{"compound": "Sr2Ir2InSi", "space_group": "P4mm, no. 99", "method": "DFT (PBEsol)", "atomic volume [Å3/atom]": 23.6}
{"compound": "Ta5Mo", "space_group": "P2/m, no. 10", "method": "EAM (force field)", "atomic volume [Å3/atom]": 17.5}
{"compound": "NbFeCoSi", "space_group": "F-43m", "method": "DFT (r2SCAN)", "atomic volume [Å3/atom]": 12.4}
{"compound": "LiRu2B2", "space_group": "P4/mbm, no. 127", "method": "DFT (r2SCAN)", "atomic volume [Å3/atom]": 9.6}
{"compound": "Heusler TaCo2Al", "method": "r2SCAN+rVV10", "atomic volume [Å3/atom]": 12.9}
{"compound": "IGZO (InGaZnO4)", "space_group": "R3m, no. 160", "system": "-1% biaxial strain in the (0001) plane", "method": "DFT (PBEsol)", "atomic volume [Å3/atom]": 11.6}
{"compound": "alpha-quartz silica", "method": "LDA+U", "atomic volume [Å3/atom]": 11.6, "experimental value": "volume = 12.56 Å³/atom (diffraction)"}
{"compound": "chalcopyrite-type zinc tin phosphide", "method": "N12", "atomic volume [Å3/atom]": 22.1}